Relaxed structures from a DFT study of Be on Hf's site in HfZrO4 (Cmmm)

They can include metastable forms and reference structures, such as a clean host or a free molecule. Learned potentials proposed many of the starting structures, and made any amorphous part.

A periodic cell (BeHf23O96Zr24), relaxed in r2SCAN:
144
Lattice="-13.71 0 0 -6.855 -6.8707 9.7154 -6.855 6.8707 9.7154" pbc="T T T"
O -8.944 0 0.017
Hf -6.868 0 0.025
O -4.834 0 0.005
O -13.717 0.045 1.207
Zr -10.354 -0.006 1.578
Zr -3.401 -0.005 1.567
O -8.961 -0.009 3.219
Hf -6.865 -0.001 3.248
O -15.778 0.062 3.245
O -11.655 0.086 3.246
O -4.797 -0.006 3.266
Hf -13.727 0.016 3.368
Zr -10.264 0.005 4.842
Zr -3.456 0.002 4.841
Zr -13.706 -3.43 4.867
Zr -6.853 -3.444 4.878
O -17.125 -2.109 4.855
O -10.281 -2.108 4.857
O -13.708 -1.308 4.858
O -6.873 -1.331 4.871
O -13.707 1.331 4.92
O -6.874 1.322 4.876
O -17.134 2.113 4.866
O -10.268 2.115 4.87
Zr -6.853 3.437 4.879
O -8.187 -3.478 6.519
Hf -17.131 -3.424 6.48
O -15.047 -3.404 6.483
O -12.361 -3.411 6.483
Hf -10.276 -3.428 6.488
O -5.503 -3.435 6.499
O -15.787 -0.01 6.484
O -11.632 -0.009 6.481
O -8.939 -0.003 6.48
Hf -6.855 -0.018 6.485
O -4.774 -0.003 6.483
Hf -17.129 3.44 6.476
O -15.04 3.433 6.469
O -12.367 3.438 6.47
Hf -10.277 3.446 6.484
O -8.194 3.502 6.503
O -5.497 3.459 6.482
Hf -13.712 0 6.553
O -13.726 -5.553 8.092
O -17.104 -4.747 8.09
O -10.305 -4.743 8.09
Zr -6.832 -3.545 8.124
Zr -13.703 -3.447 8.105
O -17.15 -2.111 8.113
O -10.259 -2.111 8.114
O -13.706 -1.326 8.131
O -6.846 -1.327 8.132
Zr -17.132 0.003 8.096
Zr -10.283 0.003 8.093
O -13.706 1.321 8.127
O -6.849 1.363 8.068
O -17.125 2.114 8.096
O -10.281 2.116 8.098
Zr -13.703 3.438 8.11
Zr -6.833 3.564 8.112
O -17.097 4.749 8.092
O -10.311 4.748 8.092
O -13.726 5.541 8.105
O -6.714 -5.599 8.18
O -6.716 5.613 8.186
Hf -6.847 0.091 9.636
Hf -10.282 -3.454 9.721
Hf -17.12 -3.443 9.719
O -15.048 -3.428 9.728
O -12.359 -3.432 9.726
O -18.481 0.021 9.727
O -15.787 -0.005 9.725
O -11.624 -0.005 9.723
O -8.925 0.02 9.715
O -19.207 3.421 9.728
Hf -17.124 3.439 9.716
O -15.046 3.429 9.727
O -12.361 3.433 9.725
Hf -10.277 3.451 9.719
O -8.19 3.458 9.722
O -19.219 -3.47 9.781
O -8.18 -3.493 9.767
Hf -13.706 -0.006 9.768
O -17.122 -4.765 11.328
O -10.318 -4.755 11.34
Zr -20.564 -3.159 11.325
O -17.155 -2.116 11.346
O -10.241 -2.115 11.342
O -20.561 -1.227 11.34
Zr -17.126 0.004 11.346
Zr -10.273 0.004 11.332
O -20.562 1.36 11.33
O -17.123 2.115 11.34
O -10.275 2.114 11.334
Zr -20.559 3.401 11.325
O -17.153 4.757 11.343
O -13.72 5.541 11.349
O -13.722 -5.544 11.35
Zr -13.703 -3.439 11.351
O -13.705 -1.327 11.365
O -13.705 1.322 11.362
Zr -13.702 3.436 11.352
O -10.288 4.747 11.353
O -20.487 5.541 11.465
O -21.881 -3.542 12.901
O -19.239 -3.535 12.901
O -22.626 0.025 12.943
O -11.62 -0.003 12.949
Hf -17.126 -3.456 12.954
Hf -10.286 -3.456 12.953
O -15.056 -3.434 12.965
O -12.358 -3.432 12.97
O -18.485 0.026 12.956
O -15.784 -0.002 12.964
Hf -13.704 -0.002 13.002
Hf -20.556 0.098 12.999
O -21.899 3.439 12.958
O -19.219 3.431 12.963
Hf -17.129 3.432 12.961
O -15.051 3.429 12.971
O -12.361 3.427 12.975
Hf -10.281 3.431 12.958
O -20.56 -1.324 14.529
Zr -20.56 -3.43 14.579
O -23.947 -2.12 14.557
O -17.166 -2.119 14.557
O -13.694 -1.323 14.603
Zr -17.128 0 14.597
Zr -10.281 -0.001 14.569
O -20.562 1.345 14.605
O -13.694 1.322 14.607
O -23.98 2.116 14.585
O -17.131 2.117 14.586
O -22.616 -0.01 16.149
Hf -20.543 -0.024 16.214
O -18.498 -0.009 16.158
O -15.775 -0.007 16.203
O -11.6 -0.008 16.178
Hf -13.702 0.002 16.264
Zr -23.943 0.001 17.79
Zr -17.121 0.002 17.855
Be -26.882 -0.009 18.977
O -25.295 -0.009 19.33
O -15.953 -0.004 19.413

A periodic cell (BeHf23O96Zr24, charge +2), relaxed in r2SCAN with forces of up to 0.15 eV/Å left:
144
Lattice="-13.71 0 0 -6.855 -6.8707 9.7154 -6.855 6.8707 9.7154" pbc="T T T"
O -2.015 0.005 0.07
Be -0.549 -0.035 0.682
Zr -3.443 -0.003 1.641
Zr -10.264 -0.018 1.676
O -11.633 -0.012 3.24
O -8.953 -0.018 3.206
Hf -6.843 -0.039 3.205
O -4.794 -0.016 3.25
O -15.813 -0.001 3.264
Hf -13.714 -0.001 3.261
O -6.87 1.315 4.83
O -3.44 2.107 4.85
Zr -6.847 3.379 4.837
O -10.241 -2.123 4.866
O -3.46 -2.127 4.869
O -13.709 -1.338 4.866
O -6.861 -1.338 4.876
Zr -17.135 -0.009 4.867
Zr -10.299 -0.01 4.881
O -13.705 1.321 4.869
O -10.244 2.108 4.86
Hf -6.849 0.045 6.434
Hf -17.127 -3.457 6.469
O -15.053 -3.452 6.467
O -12.347 -3.46 6.478
Hf -10.276 -3.456 6.48
O -8.165 -3.531 6.524
O -5.526 -3.531 6.525
O -15.796 -0.011 6.479
Hf -13.717 -0.011 6.46
O -11.622 -0.011 6.473
O -8.922 0.008 6.469
O -4.788 0.007 6.483
Hf -17.116 3.426 6.462
O -15.04 3.425 6.458
O -12.34 3.447 6.469
Hf -10.266 3.446 6.476
O -8.155 3.549 6.501
O -5.508 3.488 6.471
O -13.721 -5.567 8.083
O -17.094 -4.788 8.091
O -10.265 -4.776 8.098
Zr -13.708 -3.451 8.084
Zr -6.847 -3.175 8.107
O -17.17 -2.13 8.088
O -10.244 -2.121 8.086
O -13.704 -1.342 8.072
O -6.846 -1.24 8.098
Zr -17.134 -0.006 8.099
Zr -10.275 0.001 8.094
O -13.7 1.318 8.075
O -6.835 1.351 8.088
O -17.15 2.109 8.088
O -10.255 2.115 8.081
Zr -13.696 3.43 8.082
Zr -6.811 3.363 8.13
O -17.081 4.752 8.073
O -10.25 4.764 8.097
O -13.718 5.547 8.087
O -6.661 5.721 8.142
Hf -13.701 -0.019 9.65
O -19.231 -3.525 9.664
Hf -17.128 -3.456 9.701
O -15.052 -3.454 9.709
O -12.356 -3.453 9.7
O -8.181 -3.49 9.662
Hf -10.282 -3.449 9.71
O -18.477 0.009 9.718
O -15.782 -0.015 9.704
O -11.615 -0.01 9.699
O -8.91 0.014 9.694
Hf -17.114 3.43 9.704
O -15.04 3.433 9.707
O -12.349 3.44 9.702
Hf -10.271 3.434 9.711
O -8.179 3.449 9.695
O -19.206 3.462 9.726
O -15.834 6.859 9.727
Hf -20.546 0.07 9.799
O -20.673 -5.618 11.332
O -13.708 -5.57 11.329
O -17.17 -4.791 11.314
O -10.287 -4.762 11.334
Zr -20.571 -3.546 11.319
Zr -13.699 -3.452 11.321
O -17.139 -2.132 11.319
O -10.258 -2.12 11.317
O -20.544 -1.34 11.304
O -13.697 -1.331 11.294
Zr -17.12 -0.009 11.331
Zr -10.253 -0.004 11.302
O -13.695 1.324 11.274
O -17.117 2.108 11.328
O -10.267 2.11 11.325
Zr -13.694 3.437 11.317
Zr -20.574 3.534 11.345
O -17.139 4.759 11.324
O -10.285 4.753 11.335
O -13.708 5.541 11.316
O -20.548 1.348 11.362
O -20.706 5.587 11.362
Hf -13.69 0.025 12.823
O -19.214 -3.488 12.924
O -15.048 -3.453 12.94
O -21.9 -3.442 12.943
Hf -17.134 -3.444 12.944
O -12.361 -3.445 12.946
Hf -10.271 -3.437 12.945
O -22.62 -0.01 12.934
O -15.756 -0.003 12.944
O -11.612 -0.002 12.914
Hf -17.13 3.423 12.948
Hf -10.273 3.432 12.948
O -19.208 3.475 12.944
Hf -20.532 -0.025 12.951
O -18.442 -0.009 12.969
O -21.907 3.427 12.966
O -15.038 3.42 12.954
O -12.365 3.42 12.958
O -13.666 -1.354 14.467
Zr -10.26 -0.002 14.51
O -13.668 1.288 14.538
Zr -20.548 -3.441 14.561
O -17.11 -2.114 14.557
O -10.281 -2.111 14.563
O -20.51 -1.335 14.563
Zr -17.1 -0.003 14.576
O -20.51 1.306 14.562
O -17.113 2.102 14.566
O -10.281 2.102 14.561
Zr -20.551 3.419 14.569
Zr -13.701 3.417 14.569
Hf -13.635 -0.137 15.95
O -22.582 -0.016 16.103
Hf -20.463 -0.013 16.172
O -18.401 -0.013 16.216
O -15.665 0.023 16.229
O -11.603 0.041 16.191
Zr -23.812 -0.016 17.7
Zr -17.026 -0.007 17.861
O -26.815 -0.035 18.76
O -25.458 -0.153 19.201
Hf -20.542 -0.004 19.407
O -18.461 -0.007 19.416

A periodic cell (BeHf23O96Zr24, charge +1, atomic moments summing to 0.9 μB), relaxed in r2SCAN with forces of up to 0.13 eV/Å left:
144
Lattice="-13.71 0 0 -6.855 -6.8707 9.7154 -6.855 6.8707 9.7154" pbc="T T T"
O -8.928 0.003 0.009
Zr -10.351 -0.016 1.606
Zr -3.646 0.006 1.784
Hf -13.738 -0.033 3.083
O -15.841 -0.072 3.192
Hf -6.949 -0.059 3.238
O -11.65 -0.043 3.232
O -8.97 -0.02 3.218
O -4.828 -0.015 3.324
O -10.281 -2.116 4.845
O -13.741 -1.338 4.848
O -13.734 1.3 4.816
O -6.891 1.293 4.839
O -17.117 2.092 4.839
Zr -13.709 3.398 4.839
Zr -6.85 3.376 4.832
Zr -13.718 -3.424 4.853
O -3.449 -2.126 4.878
O -6.874 -1.361 4.872
Zr -17.066 -0.016 4.919
Zr -10.313 -0.005 4.852
O -10.278 2.11 4.861
Hf -13.696 -0.006 6.417
Hf -17.146 -3.469 6.484
O -15.071 -3.464 6.479
O -5.536 -3.527 6.525
O -12.374 -3.431 6.465
Hf -10.297 -3.418 6.461
O -8.212 -3.443 6.497
O -15.787 -0.011 6.508
O -11.629 -0.006 6.469
O -8.942 -0.006 6.467
Hf -6.861 0.01 6.456
O -4.773 -0.008 6.464
Hf -17.131 3.413 6.472
O -15.054 3.424 6.472
O -12.353 3.445 6.474
Hf -10.282 3.445 6.462
O -5.512 3.415 6.458
O -8.19 3.484 6.473
O -13.687 -5.56 8.093
O -7.36 -5.59 8.137
O -17.14 -4.789 8.106
O -10.342 -4.759 8.074
Zr -13.716 -3.433 8.09
Zr -6.877 -3.279 8.126
O -17.161 -2.133 8.089
O -10.288 -2.11 8.092
O -13.708 -1.333 8.079
O -6.865 -1.286 8.099
Zr -17.158 -0.015 8.113
Zr -10.284 0.006 8.091
O -13.703 1.313 8.079
O -6.848 1.322 8.081
O -17.145 2.095 8.091
O -10.283 2.124 8.078
Zr -13.706 3.417 8.083
Zr -6.858 3.412 8.089
O -17.116 4.736 8.077
O -10.238 4.789 8.119
O -13.687 5.548 8.092
O -6.725 5.539 8.224
O -8.345 -6.049 8.923
O -19.234 -3.467 9.681
Hf -17.146 -3.456 9.711
O -15.063 -3.463 9.711
O -12.369 -3.446 9.712
Hf -10.29 -3.432 9.709
O -8.217 -3.368 9.706
O -18.499 -0.002 9.708
O -15.795 -0.013 9.704
Hf -13.709 -0.016 9.681
O -11.629 0.004 9.708
O -8.946 0.017 9.712
Hf -17.121 3.419 9.709
O -15.045 3.428 9.713
O -12.358 3.426 9.711
Hf -10.28 3.423 9.71
O -8.202 3.387 9.706
O -19.207 3.46 9.709
Be -19.872 5.943 9.687
O -18.502 6.712 9.687
Hf -20.582 0.045 9.757
O -20.476 5.552 11.125
O -13.662 -5.581 11.343
O -17.176 -4.781 11.327
O -10.252 -4.792 11.32
Zr -20.572 -3.487 11.335
Zr -13.714 -3.445 11.326
O -17.138 -2.128 11.318
O -10.312 -2.119 11.325
O -20.571 -1.293 11.32
O -13.707 -1.334 11.327
Zr -17.15 -0.015 11.307
Zr -10.289 -0.001 11.329
O -13.705 1.309 11.325
O -17.139 2.098 11.327
O -10.29 2.121 11.343
Zr -20.575 3.447 11.332
Zr -13.705 3.412 11.331
O -17.119 4.74 11.331
O -10.27 4.792 11.304
O -13.665 5.535 11.323
O -20.568 1.337 11.351
O -20.601 -5.431 11.549
O -15.059 -3.462 12.94
O -12.362 -3.462 12.945
Hf -17.154 -3.442 12.945
O -18.487 -0.008 12.932
O -15.788 -0.01 12.921
Hf -13.708 0.001 12.927
O -11.64 -0.002 12.95
O -19.223 3.445 12.947
Hf -17.142 3.425 12.943
O -21.917 3.49 12.932
O -21.928 -3.351 12.972
O -19.21 -3.376 12.966
Hf -10.268 -3.424 12.955
O -22.668 -0.009 12.962
Hf -20.577 -0.037 12.957
O -15.05 3.403 12.958
O -12.367 3.419 12.967
Hf -10.286 3.441 12.957
O -13.706 -1.37 14.547
Zr -17.12 -0.006 14.503
O -17.134 -2.116 14.556
O -10.321 -2.117 14.577
O -20.568 -1.327 14.585
Zr -10.309 -0.006 14.567
O -20.583 1.32 14.566
O -13.728 1.251 14.629
O -17.13 2.105 14.572
O -10.285 2.107 14.556
Zr -13.722 3.362 14.59
O -15.8 -0.093 16.137
O -18.493 0.005 16.146
Hf -13.723 -0.205 16.176
O -22.67 -0.015 16.183
Hf -20.616 -0.003 16.17
O -11.673 0.032 16.223
Zr -17.224 0.004 17.667
Zr -23.994 -0.026 17.82
Hf -20.569 -0.002 19.414
O -18.382 -0.005 19.409

A periodic cell (BeHf11O48Zr12, charge -2), relaxed in r2SCAN with forces of up to 0.15 eV/Å left:
72
Lattice="6.855 -6.8707 0 -6.855 -6.8707 0 0 0 -9.7154" pbc="T T T"
O -4.68 -6.87 -9.714
Hf 0.014 -6.87 -9.706
O 2.128 -6.87 -9.703
Zr -0.005 -10.35 -8.095
O -3.436 -8.995 -8.088
O 3.468 -8.983 -8.105
O 0.014 -8.181 -8.091
Zr -3.475 -6.87 -8.141
Zr 3.558 -6.871 -8.143
O 0.014 -5.56 -8.091
O 3.467 -4.758 -8.106
O -3.435 -4.746 -8.089
Zr -0.006 -3.392 -8.094
O -0.037 -12.302 -7.911
O -0.036 -1.441 -7.905
Hf -6.826 -6.87 -6.583
Hf -3.424 -10.308 -6.476
O 1.363 -10.249 -6.46
O -4.748 -6.869 -6.465
O -2.055 -6.871 -6.461
Hf 0.021 -6.871 -6.494
O 2.12 -6.87 -6.536
O 4.78 -6.87 -6.461
O 1.364 -3.494 -6.459
Hf -3.424 -3.434 -6.477
O -1.358 -10.238 -6.443
O -1.359 -3.505 -6.442
Zr 0.008 -10.3 -4.862
O -3.447 -8.985 -4.855
O 3.429 -8.984 -4.852
Zr -3.387 -6.87 -4.868
Zr 3.411 -6.871 -4.892
O -3.446 -4.756 -4.855
O 3.429 -4.757 -4.851
Zr 0.008 -3.44 -4.863
O -0.003 -12.394 -4.844
O 0.032 -8.189 -4.842
O 0.032 -5.552 -4.841
O -0.002 -1.347 -4.843
Hf -6.842 -6.87 -3.312
O 2.073 -6.87 -3.261
O 4.75 -6.871 -3.268
Hf -3.428 -10.3 -3.238
O -1.353 -10.284 -3.24
O 1.346 -10.335 -3.216
O -4.776 -6.871 -3.244
O -2.074 -6.87 -3.247
Hf -0.024 -6.869 -3.214
O -1.353 -3.455 -3.239
Hf -3.428 -3.44 -3.239
O 1.347 -3.405 -3.216
Zr 3.393 -6.87 -1.657
O -0.142 -12.466 -1.623
Zr -0.015 -10.384 -1.609
O -3.422 -8.989 -1.626
O 3.417 -8.987 -1.623
O 0.021 -8.209 -1.614
Zr -3.487 -6.87 -1.575
O 0.021 -5.532 -1.614
O -3.421 -4.752 -1.626
O 3.418 -4.754 -1.623
Zr -0.015 -3.354 -1.609
O -0.14 -1.273 -1.621
Be 6.273 -6.869 -0.741
O 4.829 -6.87 -0.095
Hf -3.434 -10.295 -0.003
O -1.358 -10.281 -0.005
O 1.347 -10.315 -0.01
O -2.045 -6.871 -0.003
O -1.358 -3.458 -0.005
Hf -3.434 -3.445 -0.003
O 1.346 -3.425 -0.01

A periodic cell (BeHf23O96Zr24, charge +1, atomic moments summing to 0.9 μB), relaxed in r2SCAN with forces of up to 0.19 eV/Å left:
144
Lattice="-13.71 0 0 -6.855 -6.8707 9.7154 -6.855 6.8707 9.7154" pbc="T T T"
O -8.956 -0.002 0.024
Be -0.47 0.056 0.659
Zr -3.397 0.01 1.643
Zr -10.203 0.01 1.712
Hf -6.811 -0.065 3.234
O -11.615 -0.007 3.245
O -8.927 -0.011 3.25
O -4.766 -0.012 3.247
O -15.796 -0.02 3.285
Hf -13.698 0.005 3.273
O -6.841 1.297 4.817
O -10.299 2.11 4.849
Zr -6.849 3.368 4.847
O -10.249 -2.11 4.884
O -3.457 -2.114 4.884
O -13.697 -1.323 4.894
O -6.846 -1.344 4.898
Zr -17.133 0.004 4.878
Zr -10.306 0.001 4.905
O -13.699 1.335 4.886
O -17.127 2.119 4.859
O -8.204 3.35 6.431
Hf -10.274 -3.454 6.494
O -8.167 -3.519 6.543
O -5.519 -3.525 6.544
Hf -17.126 -3.44 6.48
O -15.051 -3.437 6.477
O -12.347 -3.446 6.49
O -15.794 0.002 6.495
Hf -13.718 0.006 6.485
O -11.624 0.001 6.499
O -8.929 0.015 6.482
O -4.778 0.016 6.495
Hf -6.849 0.079 6.462
Hf -17.142 3.435 6.476
O -15.054 3.45 6.479
Hf -10.272 3.427 6.482
O -5.502 3.397 6.452
O -12.355 3.451 6.489
O -6.96 5.447 7.864
O -13.714 -5.555 8.099
O -17.081 -4.768 8.104
O -10.267 -4.768 8.113
Zr -13.704 -3.437 8.094
Zr -6.839 -3.171 8.124
O -17.166 -2.113 8.103
O -10.248 -2.116 8.101
O -13.706 -1.329 8.096
O -6.842 -1.239 8.116
Zr -17.135 0.011 8.112
Zr -10.269 0.005 8.116
O -13.707 1.327 8.105
O -6.849 1.339 8.093
O -17.133 2.126 8.104
O -10.287 2.115 8.104
Zr -13.71 3.439 8.101
Zr -6.866 3.48 8.098
O -17.136 4.787 8.1
O -10.216 4.763 8.095
O -13.718 5.56 8.097
O -19.839 -6.474 9.168
O -18.585 -6.756 9.567
Hf -13.648 -6.865 9.711
O -19.225 -3.494 9.694
O -8.181 -3.478 9.677
Hf -17.127 -3.435 9.717
O -15.051 -3.443 9.719
O -12.355 -3.448 9.713
Hf -10.28 -3.447 9.722
O -18.475 0.031 9.731
O -15.785 -0.002 9.722
Hf -13.703 -0.015 9.696
O -11.618 -0.006 9.718
O -8.915 0.028 9.716
Hf -17.142 3.442 9.717
O -15.055 3.448 9.724
Hf -10.274 3.437 9.722
O -8.199 3.418 9.731
O -19.221 3.474 9.719
O -12.358 3.451 9.716
O -11.574 6.866 9.707
O -8.831 -6.81 9.792
Hf -20.546 0.137 9.78
O -13.699 -5.572 11.348
O -17.16 -4.77 11.332
Zr -20.579 -3.489 11.344
Zr -13.699 -3.447 11.336
O -17.14 -2.112 11.331
O -10.257 -2.109 11.327
O -20.552 -1.303 11.311
O -13.701 -1.33 11.322
Zr -17.125 0.009 11.348
Zr -10.255 0.006 11.321
O -13.7 1.324 11.314
O -17.128 2.13 11.344
O -10.283 2.119 11.346
Zr -13.702 3.433 11.334
Zr -20.571 3.574 11.327
O -17.154 4.79 11.322
O -10.275 4.766 11.337
O -13.701 5.539 11.32
O -20.654 5.642 11.327
O -20.701 -5.549 11.425
O -10.275 -4.75 11.355
O -20.543 1.379 11.382
O -15.057 -3.454 12.943
O -19.218 -3.441 12.944
O -12.356 -3.443 12.946
Hf -13.699 0.026 12.896
O -11.614 -0.005 12.933
O -19.213 3.508 12.949
O -21.907 -3.39 12.971
Hf -17.139 -3.418 12.961
Hf -10.275 -3.419 12.96
O -22.627 0.005 12.957
Hf -20.537 -0.007 12.951
O -18.45 0.004 12.976
O -15.767 0.002 12.958
O -15.046 3.443 12.967
O -12.364 3.44 12.966
O -21.906 3.466 12.969
Hf -17.137 3.452 12.961
Hf -10.273 3.452 12.958
O -13.675 -1.361 14.521
Zr -10.281 0.013 14.53
O -13.667 1.295 14.545
Zr -20.555 -3.425 14.583
O -17.106 -2.102 14.582
O -10.297 -2.097 14.585
O -20.506 -1.315 14.58
Zr -17.101 0.016 14.595
O -20.505 1.326 14.575
O -17.135 2.124 14.564
O -10.28 2.118 14.571
Zr -20.55 3.434 14.569
Zr -13.7 3.387 14.588
Hf -13.63 -0.188 16.081
O -22.572 0.007 16.114
Hf -20.445 0.003 16.184
O -18.396 -0.006 16.24
O -11.587 0.047 16.226
O -15.692 0.122 16.201
Zr -23.778 0.009 17.71
Zr -16.967 -0.006 17.863

A periodic cell (BeHf11O48Zr12), relaxed in r2SCAN with forces of up to 0.20 eV/Å left:
72
Lattice="6.855 -6.8707 0 -6.855 -6.8707 0 0 0 -9.7154" pbc="T T T"
O 4.6 -6.874 -9.69
Hf -0.022 -6.763 -9.653
O -4.739 -6.873 -9.622
Be -6.329 -6.874 -9.292
O 0.13 -12.458 -8.206
O 0.127 -1.253 -8.215
Zr 0.013 -10.398 -8.13
O -3.38 -8.98 -8.106
O 3.361 -8.983 -8.102
O -0.023 -8.194 -8.133
Zr -3.399 -6.854 -8.066
Zr 3.43 -6.855 -8.133
O -0.024 -5.505 -8.054
O -3.408 -4.733 -8.086
O 3.395 -4.73 -8.082
Zr 0.013 -3.31 -8.117
Hf 6.841 -6.858 -6.611
Hf -3.43 -10.281 -6.481
O -1.334 -10.334 -6.505
O 1.33 -10.29 -6.482
Hf 3.421 -10.273 -6.481
O -4.769 -6.88 -6.463
Hf 0.004 -6.91 -6.496
O 4.777 -6.878 -6.492
O 1.343 -3.375 -6.48
O -1.347 -3.327 -6.503
O -2.072 -6.879 -6.433
O 2.048 -6.878 -6.441
O 0 -12.402 -4.944
Zr -0.013 -10.301 -4.877
Zr 3.392 -6.859 -4.855
O -0.034 -5.517 -4.9
O -3.419 -4.742 -4.878
O 3.425 -4.742 -4.874
Zr -0.014 -3.422 -4.88
O -0.003 -1.301 -4.878
O -3.398 -8.976 -4.833
O 3.397 -8.978 -4.83
O -0.031 -8.194 -4.816
Zr -3.428 -6.857 -4.835
Hf 6.83 -6.848 -3.398
Hf -0.019 -6.763 -3.282
O 2.043 -6.835 -3.262
O 1.333 -3.429 -3.258
O -1.329 -10.41 -3.191
O 1.309 -10.405 -3.198
O -4.808 -6.777 -3.236
O -2.103 -6.839 -3.209
O 4.78 -6.802 -3.249
Hf -3.433 -3.456 -3.235
Hf 3.413 -3.452 -3.237
O -1.353 -3.425 -3.247
O 0.067 -1.326 -1.774
Zr -0.007 -10.023 -1.62
O -3.416 -8.977 -1.63
O 3.384 -8.989 -1.646
O -0.027 -8.095 -1.632
Zr -3.502 -6.864 -1.571
Zr 3.458 -6.864 -1.565
O -0.026 -5.494 -1.622
O -3.42 -4.754 -1.603
O 3.389 -4.743 -1.622
Zr -0.003 -3.454 -1.622
O -0.023 -13.69 -1.228
O -1.331 -10.353 -0.055
O 1.331 -10.327 -0.066
Hf 3.434 -10.287 -0.001
O -2.092 -6.842 -0.011
O 2.004 -6.841 -0.016
O -1.345 -3.397 -0.012
O 1.346 -3.438 -0.019
Hf 3.425 -3.441 0

A periodic cell (BeHf11O48Zr12, charge +2), relaxed in HSE06 with forces of up to 0.14 eV/Å left:
72
Lattice="6.855 -6.8707 0 -6.855 -6.8707 0 0 0 -9.7154" pbc="T T T"
Hf 3.387 -10.317 -9.711
O -2.175 -6.855 -9.704
O 2.059 -6.855 -9.698
O 1.293 -3.429 -9.696
Hf 3.39 -3.445 -9.712
O 4.775 -6.87 -9.65
Hf -0.013 -6.788 -9.635
Be 6.25 -6.908 -9.08
O -0.167 -12.477 -8.166
Zr -0.054 -10.401 -8.115
O -3.471 -8.971 -8.104
O 3.371 -8.991 -8.089
O -0.039 -8.212 -8.125
Zr 3.382 -6.874 -8.06
O -0.045 -5.528 -8.05
O -3.51 -4.795 -8.107
O 3.391 -4.762 -8.081
Zr -0.061 -3.334 -8.083
O -0.2 -1.276 -8.105
Zr -3.424 -6.886 -8.042
Hf -0.033 -13.696 -6.56
O 1.276 -10.373 -6.483
O -1.364 -10.324 -6.467
Hf 3.378 -10.31 -6.471
O -4.806 -6.87 -6.492
O -2.142 -6.889 -6.505
Hf -0.006 -6.931 -6.495
O -1.381 -3.444 -6.458
O 1.283 -3.391 -6.471
Hf 3.384 -3.437 -6.468
O 2.061 -6.888 -6.432
O 4.722 -6.861 -6.438
Zr -0.037 -10.325 -4.853
Zr -3.479 -6.871 -4.867
O -0.024 -5.553 -4.877
O 3.381 -4.771 -4.85
Zr -0.042 -3.496 -4.86
O -0.019 -1.356 -4.918
O -0.014 -12.442 -4.839
O -3.442 -8.974 -4.839
O 3.365 -8.982 -4.843
O -0.014 -8.216 -4.826
Zr 3.417 -6.873 -4.827
O -3.441 -4.769 -4.843
Hf 0.004 -0.138 -3.439
O -2.084 -6.864 -3.3
Hf 0.049 -6.824 -3.279
O -1.339 -10.401 -3.185
O 1.281 -10.362 -3.178
Hf 3.395 -10.305 -3.222
O 2.097 -6.865 -3.196
O 4.82 -6.859 -3.174
O -4.791 -6.834 -3.232
Hf 3.397 -3.452 -3.227
O 1.293 -3.398 -3.22
O -1.344 -3.32 -3.196
Zr -3.314 -6.879 -1.707
Zr -0.04 -10.035 -1.601
O -3.387 -8.983 -1.631
O 3.364 -8.976 -1.602
O -0.064 -8.106 -1.606
O -0.046 -5.515 -1.618
O -3.427 -4.783 -1.617
O 3.37 -4.777 -1.606
Zr -0.01 -3.511 -1.577
Zr 3.472 -6.876 -1.547
O 0.181 -1.143 -1.534
O -6.281 -6.935 -0.673
O -4.958 -7.048 -0.244
O 1.275 -10.371 -0.041
O -1.361 -10.342 -0.039
O -1.37 -3.436 -0.007

A periodic cell (BeHf11O48Zr12, charge +1, net moment 1 μB), relaxed in HSE06 with forces of up to 0.12 eV/Å left:
72
Lattice="6.855 -6.8707 0 -6.855 -6.8707 0 0 0 -9.7154" pbc="T T T"
O -1.323 -10.223 -9.713
O -2.085 -6.832 -9.701
Hf -0.021 -6.8 -9.684
O 0.123 -1.325 -8.309
Zr 0.021 -10.353 -8.089
O -3.423 -8.989 -8.101
O 3.453 -8.938 -8.134
O 0.071 -8.158 -8.117
Zr -3.49 -6.875 -8.104
O 0.059 -5.544 -8.063
O -3.462 -4.763 -8.088
O 3.474 -4.802 -8.109
Zr 0.004 -3.427 -8.103
Zr 3.199 -6.867 -7.952
O -0.004 -12.283 -7.861
Hf -0.01 -0.034 -6.65
O 4.726 -6.934 -6.551
Hf -3.398 -10.289 -6.477
Hf 3.423 -10.288 -6.474
Hf -0.09 -6.961 -6.457
O -4.78 -6.902 -6.476
O -2.132 -6.89 -6.48
O -1.325 -3.389 -6.505
O 1.345 -3.435 -6.481
O -1.328 -10.222 -6.442
O 1.359 -10.236 -6.436
O 2.055 -6.875 -6.397
O -3.45 -8.968 -4.855
Zr -3.472 -6.866 -4.86
Zr 3.54 -6.876 -4.857
O -0.042 -5.556 -4.877
O -3.411 -4.758 -4.862
O 3.477 -4.778 -4.867
Zr 0.015 -3.474 -4.879
O -0.017 -1.378 -4.872
O -0.019 -12.485 -4.822
Zr 0.006 -10.41 -4.849
O 3.433 -8.977 -4.842
O -0.007 -8.216 -4.815
O 2.107 -6.858 -3.277
Hf -0.046 -6.841 -3.273
O 1.337 -3.434 -3.263
Hf 0.013 -0.185 -3.291
O 1.333 -10.37 -3.181
Hf -3.42 -10.299 -3.248
O -1.325 -10.309 -3.213
O 4.772 -6.954 -3.25
O -2.108 -6.872 -3.245
O -4.791 -6.834 -3.211
Hf -3.42 -3.441 -3.234
O -1.325 -3.408 -3.227
Zr 3.336 -6.861 -1.74
O -0.505 -12.465 -1.554
Zr -0.006 -10.132 -1.595
O -3.391 -8.982 -1.633
O 3.468 -8.948 -1.594
O 0.028 -8.145 -1.61
Zr -3.427 -6.879 -1.609
O 0.051 -5.537 -1.625
O -3.424 -4.772 -1.615
O 3.375 -4.768 -1.639
Zr 0.007 -3.432 -1.627
O 0.17 -1.339 -1.493
O 5.406 -6.043 -0.782
Hf -3.405 -10.312 -0.005
O 1.34 -10.325 -0.035
O -4.769 -7.03 -0.024
O 2.195 -6.855 -0.023
Hf -3.418 -3.45 0
O -1.325 -3.49 -0.006
O 1.358 -3.411 -0.002
Be 0.728 -0.947 -0.034
